PBE+D3 predicts that the (11-20) facet of ordered Hg0.5Zn0.5Te (#156) (thickness t = 4.4 Å) has a calculated lowest direct band-gap energy E_dir of 2.129 eV.
HSE06@PBE gives HfZrO4 (P-4m2) a calculated largest spacing between adjacent energy levels near the Fermi level of 6.318 eV and a calculated energy separation between the highest filled and lowest empty states of 6.318 eV.
WC predicts that the (10-10) facet of NiAs-type NiTe (#194) (thickness t = 13.8 Å) has a vacuum work function of 4.6 eV.
r²SCAN gives Sn-site Bi (next to 2 Au and 4 Cu) in AuCu3Sn4 (#10) (1 out of 16) (remark: doubtful: it includes the strain energy of another functional's geometry) an energy of substitution of 0.4 eV.
LDA gives the (100) facet of WNb (#65) (thickness t = 11.2 Å) a near-Fermi-level density of states (DOS, window half-width ≈ 0.2 eV) of 1.165 states/eV per atom.
HSE06 gives the (110) facet of zinc blende CuCl (#216) (thickness t = 9.4 Å) a calculated bandgap energy of 2.7 eV. In experiments on bulk CuCl (F-43m), the band gap is 3.3 eV.
PBEsol predicts that the (100) facet of TiGeSi (#43) (thickness t = 6.1 Å) has a near-Fermi-level density of states (DOS, window half-width ≈ 0.2 eV) of 0.770 states/eV per atom.
MACE-MPA-0+D3(BJ) (machine-learned potential) gives ordered Cd0.75Zn0.25Cl2 (#12) (remark: without LO-TO splitting) a highest-frequency Γ mode without LO–TO splitting of 241 cm⁻¹.
PBEsol gives a neutral O vacancy defect (next to 1 Sc, 1 Ta and 1 Y) in YScTa2O8 (#3) (supercell size: 24 atoms) a mean outward NN displacement Δr around the defect of -0.029 Å and a maximum displacement of a host atom from its unrelaxed position of 0.182 Å.
PBEsol predicts that the (010) facet of β-NaFeO2-type ZnGeN2 (thickness t = 13.0 Å) (remark: doubtful: it includes the strain energy of another functional's geometry) has a surface energy of 1.8 J/m^2.
PBEsol predicts that chalcopyrite CuAlSe2 (I-42d) has a volume of 21 Å3/atom. Measurements on it find a volume of 21.54 Å³/atom (diffraction).
SCAN gives S substituting for N in rock-salt TiN (Fm-3m) (1 in 16) a near-Fermi-level density of states (DOS, window half-width ≈ 0.4 eV) of 0.394 states/eV per atom.
PBEsol gives the (110) facet of fcc ScH2 (thickness t = 10.0 Å) a surface energy of 1.4 J/m^2.
PBEsol predicts that N substituting for O (site 3 of 3) in Pb2ZrGeO6 (I4mm) (16.7% N) has a unit-cell parameter a of 5.403 Å, a c lattice constant of 9.235 Å, an average nearest-neighbor distance at the 2-coordinate dopant site of 2.257 Å and a change in average atomic volume of 6.732 %.
r²SCAN gives neutral antisite Ti on the Mo sublattice in TiMoN2 (#164) (supercell size: 36 atoms) a near-Fermi-level density of states (DOS, window half-width ≈ 0.4 eV) of 0.409 states/eV per atom.
PBE predicts that CaMgTi4O8 (#38) has a near-Fermi-level density of states (DOS, window half-width ≈ 0.4 eV) of 0.429 states/eV per atom, a spin polarization around the Fermi energy of 6.26 %, a highest spin moment of any atom of 0.087 μB and a ΔE_mix vs. Cmcm CaTi2O4 and Cmcm MgTi2O4 of 10.28 meV per atom.